Simulation summary

Q: What does PBE+D3(BJ) give for dipotassium triselenide [Cmc2<sub>1</sub>] (under biaxial strain of -3% in the (010) plane)?
A: The calculated direct gap E<sub>g</sub>,dir is 0.709 eV.

Q: What does GW (G₀W₀@PBE) give for Ge1 Si1 [P3m1] (under biaxial strain of -0.8% in the (0001) plane)?
A: The calculated direct gap E<sub>g</sub>,dir is 1.115 eV.

Task: estimate the DFT-r2SCAN result for La1 Lu1 S4 Tl2 [C2/m] (lattice fixed to that of Cs<sub>2</sub>LaLuS<sub>4</sub>).
Answer: calculated direct gap E<sub>g</sub>,dir 2.302 eV

Task: estimate the DFT-HSE06 result for Pb4 Se5 Sn1 [I4/mmm] (under biaxial strain of +2.4% in the (001) plane).
Answer: calculated direct gap E<sub>g</sub>,dir 0.458 eV

Task: estimate the DFT (LDA) result for Ba2 Nb1 O6 Sc1 [P4/mmm].
Answer: calculated direct gap E<sub>g</sub>,dir 0.475 eV

Task: estimate the DFT-PBE result for cubic calcium zirconium trioxide [Pm-3m].
Answer: calculated direct gap E<sub>g</sub>,dir 3.642 eV

Task: estimate the DFT (LDA) result for Mg1 Pb1 S1 Se1 [R3m] (under biaxial strain of -0.8% in the (11-20) plane).
Answer: calculated direct gap E<sub>g</sub>,dir 1.073 eV

Task: estimate the DFT-PBE result for orthorhombic potassium metaniobate ([100] axis strained uniaxially by -1%).
Answer: calculated direct gap E<sub>g</sub>,dir 3.197 eV

Q: What does HSE06@PBE give for zinc-blende boron antimonide?
A: The calculated direct gap E<sub>g</sub>,dir is 3.397 eV.

Task: estimate the rev-vdW-DF2 result for Mo1 Se1 Te3 W1 [P3m1] (+1% (0001) biaxial strain, out-of-plane dimension fixed).
Answer: calculated direct gap E<sub>g</sub>,dir 0.616 eV

Q: What does DFT-HSE06 give for h-boron nitride [P6<sub>3</sub>/mmc] ([1-100] axis strained uniaxially by +1.5%)?
A: The calculated direct gap E<sub>g</sub>,dir is 4.766 eV.
As measured, BN (hexagonal (h-BN), P63/mmc) has a smallest direct gap of 6.4 eV (film, 300 K, photocurrent spectroscopy).

Task: estimate the B3LYP result for TaVO5 [P21/m].
Answer: calculated direct gap E<sub>g</sub>,dir 3.493 eV